Calculated properties

Compound	Symmetry	Case	expt.	Theory	Remark	Result
CuO	P42/mmc	-	CuO (C2/c): volume = 10.11 Å³/atom (diffraction)	revPBE	-	mean atomic volume 11.7 Å3/atom
TiHf	R-3m	-	-	PET-OMAD-S (machine-learned potential)	-	formation energy per atom 0.10 eV/atom
Hg2ZnTe3	Imm2	-	-	PBE	doubtful: the gap is so narrow that the bands may be crossed or inverted	theoretical minimum direct energy gap 0.030 eV
BaSrAl8	Cmmm	-0.8% uniaxial deformation along [100]	-	PBE	-	a 6.336 angstrom; lattice constant b 11.31 angstrom; unit-cell edge length c 6.393 angstrom; ρ_calc 3.196 g/cc; mean nearest-neighbour distance 2.831 angstrom; shortest bond length from Sr to its first coordination sphere 3.435 angstrom
tantalum phosphide (TaP)	P-6m2	-	-	PET-OMAD-S (machine-learned potential)	-	elastic stiffness constant C44 191.0 GPa
BaPbTi2O6	I4mm	+1.6% biaxial strain parallel to (001)	-	LDA	doubtful	electron band mass 0.68 m₀
Mn6NaZnN2	P4/mmm	-	-	LDA	-	net magnetization 0.86 Bohr magnetons per atom
ZrMoN2	P-3m1	-	-	PW91	-	theoretical band gap 0.00 eV
CrVS4	P-6m2	+6.75% shear strain between [11-20] and [0001]	-	vdW-DF-C09	-	electronic density of states near the Fermi level (within about 0.2 eV) 0.463 states/eV per atom; degree of spin polarisation around E_F -12.58 %; maximum local spin moment 0.326 μB; energy difference ΔE with respect to the unstrained lattice 3.790 meV/atom; stress in shear 0.871 GPa
Ta	Im-3m	-	volume = 18.06 Å³/atom (diffraction)	PBEsol	-	mean atomic volume 17.7 Å3/atom
AlTaO4	C2/m	-1.5% uniaxial strain along [010]	AlTaO4 (C2/m): a = 12.135, b = 3.776, c = 6.449 Å (database entry for the structure in Z. Anorg. Allg. Chem. 596, on the paper's own axes); unstrained AlTaO4 (alumotantite, Pbcn): density = 7.47 g/cm³	r²SCAN	-	a 12.21 angstrom; lattice constant b 3.725 angstrom; unit-cell edge length c 6.483 angstrom; ρ_calc 6.436 g/cc; mean nearest-neighbour distance 1.858 angstrom; shortest bond length from Ta to its first coordination sphere 1.811 angstrom
CuNiTi2F11	C2/m	-	-	r²SCAN	-	maximum local spin moment 1.780 μB
HgZnSeTe	R3m	+2% uniaxial deformation along [11-20]	-	Stillinger-Weber (force field)	-	energy difference ΔE with respect to the unstrained lattice 1.888 meV/atom; uniaxial stress σ (positive in tension) 1.106 GPa
SnPtS2Se2	P3m1	shear strain of +3.38% between the [11-20] and [0001] directions	-	optB88-vdW	doubtful: the gap is so narrow that the bands may be crossed or inverted	theoretical minimum direct energy gap 1.271 eV
BAlAsSb	R3m	-	-	SevenNet-l3i5 (machine-learned potential)	-	G_VRH 30.80 GPa; VRH-averaged elastic modulus E 80.10 GPa; elastic stiffness constant C11 107.4 GPa; elastic stiffness constant C12 40.85 GPa; elastic stiffness constant C13 44.02 GPa; elastic stiffness constant C33 132.8 GPa
PbSi6C7	I-4m2	-	-	PET-OMat-S (machine-learned potential)	-	bulk modulus K 185 GPa
LiCo2GaO4	C2/m	at 16 GPa	-	LDA	-	electronic density of states near the Fermi level (within about 0.2 eV) 0.861 states/eV per atom
cubic strontium magnesium tungstate	-	-	-	LDA	doubtful: it includes the strain energy of another functional's geometry	energy relative to the P4/mbm phase -172.0 meV/atom
HfZrTiSe6	-	sheet	-	HSE06	doubtful: the step to a band edge, which was taken from another method's bands, may not hold here	theoretical band gap 0.73 eV
Pb5CdS4Se2	C2/m	-	-	PBE	-	average distance from the Cd site to its 6 nearest neighbors 2.881 angstrom
cubic perovskite lead metastannate	Pm-3m	-	PbSnO3 (Fd-3m): band gap = 2.8 eV (powder, UV-vis diffuse reflectance)	GW (G0W0@PBE)	-	theoretical band gap 2.21 eV
ZnCd3S3Se	P1	P1 ordering, 46% unlike pairs	-	PBEsol	-	energy relative to the ordered Cm structure -1.000 meV/atom
InGaAsSb	R3m	-	-	vdW-DF-C09	-	electronic density of states near the Fermi level (within about 0.2 eV) 0.105 states/eV per atom
15R-zinc sulphide	R3m	-3% biaxial (0001) strain at constant perpendicular cell length	unstrained ZnS (hexagonal (C6v)): electron mass = 0.28 m_e (single crystal)	LDA	-	electron band mass 0.16 m₀
TaNb3As2Sb2	Cm	-	-	PBE	-	formation energy per atom -0.37 eV/atom
HgZnSnS4	I-4	-	-	HSE06@PBE	-	theoretical band gap 2.25 eV
MgCdZn2S4	P3m1	-2% biaxial strain in the (0001) plane	-	PBEsol	-	energy difference ΔE with respect to the unstrained lattice 6.397 meV/atom; average in-plane stress (tensile positive) -2.448 GPa
Ba2NbZrO6	P4/mmm	-	-	MACE-MPA-0 (machine-learned potential)	-	mean atomic volume 14.9 Å3/atom
AlPb	R-3m	-	-	PET-OMAD-S (machine-learned potential)	-	mean atomic volume 24.6 Å3/atom
Ru3Pt	Pmm2	-0.8% uniaxial deformation along [010]	-	PBEsol	-	a 2.723 angstrom; lattice constant b 4.269 angstrom; unit-cell edge length c 4.705 angstrom; ρ_calc 15.13 g/cc; mean nearest-neighbour distance 2.640 angstrom; shortest bond length from Ru to its first coordination sphere 2.631 angstrom
SrFe2ZrO6	P4/mmm	at 12 GPa	-	PBEsol	-	net magnetization 0.32 Bohr magnetons per atom
Sn3CO8	Cmmm	-	-	SevenNet-l3i5 (machine-learned potential)	-	softest optical mode frequency at q = 0 (negative if unstable) -504.8 cm⁻¹